Calculated properties

crystal	symmetry	system	functional	calculated energy gap [eV]	experiment
fluorite-type PtAl2	-	-	rMS-RPBEl	0.00	band gap 0 eV (a metal, no gap)
InCdAs2	No. 10	-	r2SCAN+SOC	0.00	-
GaAl3N4	No. 115	(001) biaxial strain, ε∥ = -3.6%, ε⊥ = 0	HSE06	4.39	Al0.75Ga0.25N (alloy, wurtzite, P63mc): band gap 5.25 eV (film, 300 K, deep-UV photoluminescence)
LiVTe2	No. 194	(0001) biaxial strain, ε∥ = +2%, ε⊥ = 0	BEEF-vdW	0.16	-
MoP2	No. 12	external pressure of 12 GPa	PBEsol+DMFT	0.00	MoP2 (orthorhombic Cmc21) at ambient pressure: band gap 0 eV (metallic, no gap)
L12 TiPt3	-	-	optB88-vdW	0.00	-
chalcopyrite MgSiN2	-	uniaxially strained by +1.5% along [110]	HSE06	4.82	unstrained MgSiN2 (wurtzite-type superstructure, orthorhombic, Pna21): band gap 5.6 eV (powder, X-ray absorption and emission spectroscopy)
Cs3RbAu2P2	No. 6	-	r2SCAN0	2.15	-
HfZr5Al3N3	Cm	on the lattice of HfZr5Ga3N3	HSE06	0.00	-
CdInGaTe2S2	P1	on the lattice of ZnInGaTe2S2	HSE06	1.88	-
InGa3P2As2	No. 115	-	HSE06	1.52	-
NiSi	P4/nmm	-	GW (G0W0@PBE)	0.00	NiSi (Pnma): band gap 0 eV (a metal, no gap)
HgO	No. 154	+2.4% [0001] uniaxial strain, lateral dimensions fixed	LDA	1.16	unstrained HgO (Pnma): band gap 1.9 eV (powder)
ZnSiN2	No. 160	(10-10) biaxial strain, ε∥ = -1.5%, ε⊥ = 0	ωB97X	7.27	-
As3P	No. 164	-	optPBE-vdW	0.00	-
Cs2La2SSe3	No. 156	under biaxial strain of -0.75% in the (0001) plane	HSE12	3.24	-